Ni3Pd3Fe2 (Pmmm) was studied in EAM (force field), where its bulk elastic modulus equals 153 GPa. 1T-TiS2 (P-3m1) was studied in r2SCAN+D3(BJ) (remark: doubtful: the gap is so narrow that the bands may be crossed or inverted), where its calculated bandgap equals 0.14 eV. When it is measured, the band gap is 0.3 eV (CdI2 type, single crystal). TaFeLaBaO6 (I-4) was studied in PBEsol+SOC, where its average DOS within approximately ±0.2 eV of the Fermi level equals 0.412 states/eV per atom, its maximum site-projected spin moment equals 3.565 μ_B and its largest magnitude of the atomic orbital moment μL equals 0.123 μ_B. Co2NbB4 (Immm) was studied in PBEsol, where its bulk elastic modulus equals 309 GPa. Within PBEsol, ZrPdAl (Imma) is found to have an atomic volume of 16.7 Å³ per atom. silver chloride (R3m) was studied in PBEsol, where its hole effective mass (harmonic mean over directions) equals 0.758 m0, its polycrystalline shear modulus in the Voigt-Reuss-Hill approximation equals 2.25 GPa, its Young's modulus E in the Hill approximation equals 6.61 GPa, its C11 equals 44.19 GPa and its C12 equals 39.47 GPa. In experiments on AgCl (Fm-3m), the Young's modulus is 20 GPa. In experiments on AgCl (rock salt, Fm-3m), the shear modulus is 8.1 GPa (300 K, Hill average of single-crystal constants, ultrasonic pulse). Si3Ge4 (C2/m) (at 4 GPa) was studied in r²SCAN (remark: doubtful), where its average electron effective mass equals 0.26 m0. NiTa7 (I4/mmm) (at 3 GPa) was studied in PET-MAD-S 1.6 (machine-learned potential), where its atomic volume equals 16.8 Å³ per atom. NiPdHf2Si4 (Pm) was studied in PBEsol, where its average DOS within approximately ±0.2 eV of the Fermi level equals 0.514 states/eV per atom. Within M06-SX, CdGaPSe (R3m) is found to have a calculated direct gap Eg,dir of 1.615 eV. Within HSEsol, InRu2Y3 (P4/mmm) is found to have an atomic volume of 21.2 Å³ per atom. Within EAM (force field), Co4NiCu3 (R-3m) (+1% biaxial strain in the (10-10) plane) is found to have an energy relative to the unstrained structure of 1.802 meV/atom and a direction-averaged in-plane stress σip (positive for tension) of 2.487 GPa. Ta2Hf2SSe7 (P3m1) was studied in r2SCAN+D3(BJ), where its unit-cell edge length a equals 3.604 Å, its c-axis length equals 24.70 Å, its calculated density equals 7.792 g cm⁻³ and its ⟨dNN⟩ equals 2.606 Å. Al4In2As3P3 (P3m1) (-1.5% biaxial strain in the (0001) plane) was studied in PBEsol, where its atomic volume equals 22.8 Å³ per atom. Ru (R-3m) was studied in r²SCAN, where its atomic volume equals 13.6 Å³ per atom. In experiments on Ru (P63/mmc), the volume is 13.55 Å³/atom (diffraction). Nb5Ni (P4/mmm) was studied in PBEsol, where its average DOS within approximately ±0.2 eV of the Fermi level equals 1.185 states/eV per atom. Within LC-ωPBE, AgNaI6 (P-1) (remark: doubtful: it relaxed to a cell whose proportions differ from the given one's by over 8%) is found to have an atomic volume of 48.3 Å³ per atom. GaFeTi (I4mm) (on the lattice of VFeGa) was studied in HSEsol, where its C13 equals 217.6 GPa, its C33 equals 313.4 GPa, its C44 equals 98.52 GPa, its Hill-averaged Poisson ratio equals 0.327, its aggregate compressional wave velocity VP equals 7.021 km s⁻¹ and its vt (polycrystal) equals 3.556 km s⁻¹. Within r²SCAN, Sn2NiAg5 (R3m) (on the lattice of Cu5NiSn2) is found to have a ⟨dNN⟩ of 2.555 Å and a d_avg (Ag site to first-shell neighbours) of 2.736 Å. RbK5As2 (P3m1) was studied in LDA, where its ΔEf equals -0.38 eV per atom. W5Se6Te4 (P-3m1) (on the lattice of Pt5Se6Te4) was studied in rVV10, where its average DOS within approximately ±0.4 eV of the Fermi level equals 1.137 states/eV per atom, its polycrystalline shear modulus in the Voigt-Reuss-Hill approximation equals 16.71 GPa, its Young's modulus E in the Hill approximation equals 44.42 GPa, its C11 equals 69.41 GPa, its C12 equals 34.99 GPa and its C13 equals 74.67 GPa. Ti3Cu2In3 (P-62m) (-0.8% biaxial strain in the (0001) plane) was studied in TM, where its net magnetization equals 0.09 μB per atom. Within r2SCAN+D3(BJ), Au2GeO3 (P21/m) is found to have an average DOS within approximately ±0.4 eV of the Fermi level of 0.139 states/eV per atom. Within r²SCAN, TiNi (P-3) (+1% uniaxial strain along [0001]) is found to have a ⟨ε⊥⟩ of -0.378 %. Within EAM (force field), Co3Ni5 (P4/mmm) is found to have a C44 of 115.7 GPa, a Hill-averaged Poisson ratio of 0.313, an aggregate compressional wave velocity VP of 5.641 km s⁻¹, a vt (polycrystal) of 2.944 km s⁻¹ and a θD^el of 441.1 K. Within PBEsol, CdAgCuSiSe2Te2 (C2) (on the lattice of CuAgZnSiSe2Te2) (remark: doubtful: the gap is so narrow that the bands may be inverted) is found to have an average electron effective mass of 0.06 m0. Within r²SCAN, AlSc4YN6 (P2/m) (remark: doubtful) is found to have an average electron effective mass of 0.27 m0. Within HSE06, θ-TaN (P-6m2) (+2.25% shear strain between [1-100] and [11-20]) is found to have a calculated bandgap of 0.00 eV. In experiments on unstrained TaN (ε, hexagonal B35), the band gap is 0 eV (a metal, no gap). Within LDA, Ni5AuPt4 (P4/mmm) (remark: doubtful; without LO-TO splitting) is found to have a highest Γ-point phonon frequency of 259 cm-1. Within LDA, α-calcium fluoride (+3% biaxial strain in the (110) plane) is found to have an atomic volume of 13.3 Å³ per atom. When unstrained CaF2 (Fm-3m) is measured, the volume is 13.58 Å³/atom (diffraction). SnZnCu2SSe3 (P1) was studied in r²SCAN, where its atomic volume equals 22.2 Å³ per atom. Ag2SrTe2 (C2/c) was studied in r²SCAN, where its atomic volume equals 31.3 Å³ per atom.